Computed values

formula & symmetry & case & method & remark & result & experiment \\
\hline
TlAlPAs & Pmm2 & - & r2SCAN & - & formation enthalpy -0.28 eV/atom & - \\
cubic CdSc2O4 & Fd-3m & - & PBE & - & CBM effective mass 0.37 m_0 & - \\
monoclinic MgZnO2 & Cm & -0.5% isotropic strain within the (010) plane & PBEsol & - & longest Zn–neighbour distance in the first coordination sphere 1.996 Å; (010) out-of-plane strain 0.545 % & - \\
monoclinic Sc2GeSiO7 & Cm & (010)-plane biaxial strain: +2.4%, cell clamped out of plane & PBE & doubtful & hole effective mass (harmonic mean over directions) 2.515 m_0; strain-induced change in total energy 13.81 meV atom⁻¹ & - \\
cubic NiCr2Se4 & Fd-3m & - & PBEsol & doubtful & magnetic moment 0.63 μ_B/atom & - \\
monoclinic Ir2Au2Ga3Al3 & Pm & - & PBE & - & mean density of states in a window of roughly ±0.2 eV centred on E_F 0.208 states/eV per atom & - \\
trigonal silver oxide & P-3m1 & at the lattice parameters of Ag2F & revPBE+D3(BJ) & - & calculated bandgap 0.00 eV & unstrained Ag2O (Pn-3m): band gap = 1.2 eV \\
BiSb5Te9 & - & 2D slab, uniaxial Δa/a_0 = +2% at fixed transverse dimensions, with a the shortest lattice vector & HSE06@PBE & - & calculated bandgap 0.94 eV & - \\
trigonal HfNbMo2C2 & P3m1 & - & PBE & - & mean density of states in a window of roughly ±0.2 eV centred on E_F 0.445 states/eV per atom & - \\
cubic tungsten disulfide & Pa-3 & - & rev-vdW-DF2 & - & mean atomic volume 17.1 A^3/atom & WS2 (R3m): volume = 17.74 Å³/atom (diffraction) \\
rhombohedral CoH3 & R-3c & - & PBEsol & doubtful: it includes the strain energy of another functional's geometry & formation enthalpy 0.14 eV/atom & - \\
rhombohedral Sn3SiGe4 & R3 & (0001)-plane biaxial strain: +2%, cell clamped out of plane & MACE-MPA-0 (machine-learned potential) & - & strain-induced change in total energy 5.991 meV atom⁻¹; mean in-plane stress (negative in compression) 1.814 GPa & - \\
SnAlGe2 & Pmm2 & - & MACE-MPA-0 (machine-learned potential) & - & G_Hill 20.10 GPa; VRH-averaged elastic modulus E 54.58 GPa; VRH Poisson's ratio 0.358; polycrystalline longitudinal elastic wave velocity v_l 4.000 km s⁻¹; transverse sound velocity v_t of the polycrystalline aggregate 1.882 km s⁻¹; elastic Debye temperature θ_D 227.6 K & - \\
γ-silicon nitride & - & - & MACE-MPA-0+D3(BJ) (machine-learned potential) & - & mean atomic volume 8.4 A^3/atom & Si3N4 (P63/m): volume = 10.39 Å³/atom (150 K, diffraction) \\
trigonal CdHgZnTe3 & P3m1 & - & Stillinger-Weber (force field) & - & min. optical phonon freq. at Γ (imag. as negative) 20.69 cm^-1 & - \\
tetragonal Cu2PbGeS4 & I-4 & +1.2% isotropic strain within the (001) plane & PET-MAD-S 1.6 (machine-learned potential) & without LO-TO splitting & highest optical phonon frequency at Γ 330 cm^-1 & - \\
monoclinic Sb2AsPO10 & C2 & +1.5% uniaxial deformation along [001] & GLLB-SC & - & calculated direct gap E_g,dir 4.191 eV & - \\
zinc-blende ZnSe & F-43m & +3% biaxial strain in the (001) plane & HSE06@PBE & - & calculated direct gap E_g,dir 2.119 eV & unstrained ZnSe (zincblende, F-43m): band gap = 2.7 eV (298 K) \\
monoclinic Co3ZnF8 & P2/m & - & WC & - & calculated bandgap 0.38 eV & - \\
Na5InSe2S2 & P21 & +0.5% uniaxial strain along [001] & PET-MAD-S 1.6 (machine-learned potential) & - & mean atomic volume 24.8 A^3/atom & - \\
α-cristobalite SiO2 & P41212 & -1% uniaxial strain along [110] & PBEsol & - & mean lateral strain ε_lat -0.080 % & - \\
monoclinic OsRuAl4 & C2/m & strained +3.6% in shear between [010] and [100] & PBEsol & without LO-TO splitting & highest optical phonon frequency at Γ 461 cm^-1 & - \\
rhombohedral Hg5SSe4 & R3m & -2% uniaxial deformation along [0001] & PBEsol & - & mean atomic volume 28.1 A^3/atom & - \\
monoclinic Pb6S3SeTe2 & C2/m & - & PBE & doubtful & CBM effective mass 0.15 m_0 & - \\